Computed values

wurtzite ZnO (P63mc) by PBEsol -> C33 213.8 GPa, C44 36.28 GPa, Hill-averaged Poisson ratio 0.372, polycrystalline longitudinal sound velocity 5.925 km s⁻¹, isotropic aggregate VS 2.673 km s⁻¹, elastic Debye temperature θD 393.6 K; vs expt.: C33 = 221 GPa (hexagonal, single crystal, 293 K, ultrasonic), C44 = 44.1 GPa (zincite, single crystal, 298 K), Poisson's ratio = 0.36 (polycrystal, 298 K), longitudinal speed of sound = 6.4 km/s (zincite), transverse speed of sound = 2.84 km/s (Voigt-Reuss-Hill average of measured elastic constants), Debye temperature = 410 K (zincite, polycrystal, 298 K, from elastic constants, 99% dense)
BaK2S2 (P-3m1) by PBE+D3(BJ) -> C33 36.27 GPa, C44 17.14 GPa, Hill-averaged Poisson ratio 0.283, polycrystalline longitudinal sound velocity 4.041 km s⁻¹, isotropic aggregate VS 2.225 km s⁻¹, elastic Debye temperature θD 231.3 K
GaAlN2 (P3m1) by PBE -> C33 367.4 GPa, C44 96.92 GPa, Hill-averaged Poisson ratio 0.246, empirically estimated Vickers hardness 16.91 GPa, polycrystalline longitudinal sound velocity 8.483 km s⁻¹, isotropic aggregate VS 4.923 km s⁻¹
Al3C2Si (P63/mmc) by PBEsol -> C33 228.6 GPa, C44 41.54 GPa
In2GaAl3As6 (No. 156) by r2SCAN -> C33 147.2 GPa, C44 30.68 GPa, Hill-averaged Poisson ratio 0.266, empirically estimated Vickers hardness 5.693 GPa, polycrystalline longitudinal sound velocity 5.036 km s⁻¹, isotropic aggregate VS 2.845 km s⁻¹
GaInAsSb (No. 160) by PBE+D3(BJ) -> C33 95.33 GPa, C44 22.48 GPa, Hill-averaged Poisson ratio 0.297, empirically estimated Vickers hardness 3.430 GPa, polycrystalline longitudinal sound velocity 3.812 km s⁻¹, isotropic aggregate VS 2.048 km s⁻¹
Cd2SSe (P-4m2) by RPBE -> C33 59.93 GPa, C44 23.41 GPa, Hill-averaged Poisson ratio 0.352, polycrystalline longitudinal sound velocity 3.812 km s⁻¹, isotropic aggregate VS 1.821 km s⁻¹, elastic Debye temperature θD 199.6 K
GaAl2N3 (No. 119) by PBE+D3(BJ) -> C33 271.3 GPa, C44 169.4 GPa
Ni6PSn2 (No. 189) by PBE -> C33 162.9 GPa, C44 48.24 GPa
1T-HfS2 (P-3m1) by PBE+D3(BJ) -> C33 44.37 GPa, C44 12.28 GPa, Hill-averaged Poisson ratio 0.211
calcite-type AlBO3 (R-3c) by PBEsol -> C33 328.5 GPa, C44 113.6 GPa, Hill-averaged Poisson ratio 0.229, polycrystalline longitudinal sound velocity 10.66 km s⁻¹, isotropic aggregate VS 6.319 km s⁻¹, elastic Debye temperature θD 1044 K
Zr3GeO8 (I-42m) by PBEsol -> C33 338.9 GPa, C44 30.86 GPa, Hill-averaged Poisson ratio 0.361, polycrystalline longitudinal sound velocity 7.083 km s⁻¹, isotropic aggregate VS 3.301 km s⁻¹, elastic Debye temperature θD 499.6 K